First-principles data

crystal  space group  system  functional  remark  result  measured
Ca2BiBr  #187  -  PET-OMat-S (machine-learned potential)  -  polycrystalline shear modulus in the Voigt-Reuss-Hill approximation 4.69 GPa; Hill Young's modulus E_H 13.18 GPa; Poisson's ratio (Hill) 0.405  -
rutile GeO2  P42/mnm  -1.5% biaxial strain in the (001) plane  DFT-r2SCAN  -  E_strained − E_unstrained 6.590 meV/atom; average in-plane stress (tensile positive) -6.456 GPa  -
ordered Hf0.5Ti0.5Si2  #38  uniaxial [001] strain of +1%  DFT-PBEsol  -  average volume per atom 15.0 Å^3/atom  -
ordered Hf0.25Ti0.75O2  #8  under biaxial strain of -1% in the (100) plane  DFT-PBEsol  -  electron band mass 1.01 m_e  -
SiC3  #160  +1.5% biaxial strain in (0001), no Poisson relaxation  DFT-PBE  -  calculated bandgap energy 1.61 eV  -
InGaTe2  P-6m2  -  HSE06@PBE  -  calculated direct band gap 0.748 eV  -
RbFeMo2O8  P-3m1  -  DFT-r2SCAN  -  largest single-site spin moment (m_max) 4.180 μ_B  RbFeMo2O8 (P-3): ordered moment = 3.9 μB (for Fe, 2 K, neutron diffraction)
Ge2SbAlS5  -  two-dimensional (2D) nanosheet, biaxial in-plane strain ε = +1.6%  DFT-PBEsol  doubtful  electron affinity (EA) 4.37 eV  -
Cu2CdSnO4  C2/m  +1.5% biaxial strain in the (001) plane  DFT-PBE  -  average volume per atom 14.7 Å^3/atom  -
TaTiN2  #187  -  MACE-MPA-0 (machine-learned potential)  without LO-TO splitting  ω_max(Γ) 541 cm^-1  -
SnGe  I-4m2  at 6 GPa  DFT-PBEsol  -  DOS near E_F (about ±0.2 eV) 0.391 states/eV per atom; Fermi-surface average of v_F 13.27 10⁵ m/s  -
HfIn3N4  #221  -  GFN1-xTB (tight binding)  without LO-TO splitting  ω_max(Γ) 310 cm^-1  -
orthorhombic MgGeN2  #33  -  r2SCAN+D3(BJ)  -  electron band mass 0.26 m_e  -
K2NiF4-type Sr2VO4  -  +1.5% biaxial strain in (110), no Poisson relaxation  DFT-r2SCAN  -  average nearest-neighbour interatomic distance 2.127 Å; shortest V–neighbor distance in the first coordination shell 1.914 Å; longest center-to-vertex distance in the V coordination polyhedron 2.019 Å  -
ordered CdS0.5Se0.5  #156  P3m1 atomic arrangement with 12% mixed pairs  vdW-DF-C09  doubtful: it includes the strain energy of another functional's geometry  formation energy per atom -0.62 eV/atom  -
zinc blende CdS  #216  -  DFT (LDA)  -  hole effective mass m_h* harmonically averaged over directions 0.228 m_e  CdS (phase not stated): hole mass = 0.8 m_e (weighted average)
ordered Sr0.5Ca0.5CrO2  #139  -  PBE+U  not the ground state  magnetic moment per atom 1.00 Bohr magnetons per atom  -
ordered KCaAs0.5Sb0.5  #99  -  DFT-PBEsol  -  polycrystalline shear modulus in the Voigt-Reuss-Hill approximation 10.47 GPa; Hill Young's modulus E_H 27.01 GPa; C11 43.45 GPa; C12 3.93 GPa; C13 15.71 GPa  -
ordered W0.5Mo0.5  #65  -  DFT-PBEsol  -  crystal density 15.00 g/cm^3; average nearest-neighbour interatomic distance 2.717 Å; lattice parameter along the a axis 3.138 Å; unit-cell edge length b 4.437 Å; unit-cell edge length c 4.448 Å; d_min(W–any atom) 2.717 Å  -
LaBa2NbO6  #123  -  DFT-PBE  -  calculated bandgap energy 0.00 eV  -
ordered Ge0.25Si0.75  #156  uniaxial [0001] strain of -1.6%  GW (G0W0 from PBE)  -  calculated bandgap energy 0.80 eV  -
zinc blende Si0.5Ge0.5  -  at 1 GPa  DFT-PBEsol  -  average volume per atom 21.2 Å^3/atom  -
Ag2SnWS6  #146  -  rev-vdW-DF2  doubtful  DOS near E_F (about ±0.2 eV) 0.314 states/eV per atom  -
RuNi2Ga  Fm-3m  -  vdW-DF  -  formation energy per atom 0.04 eV/atom  -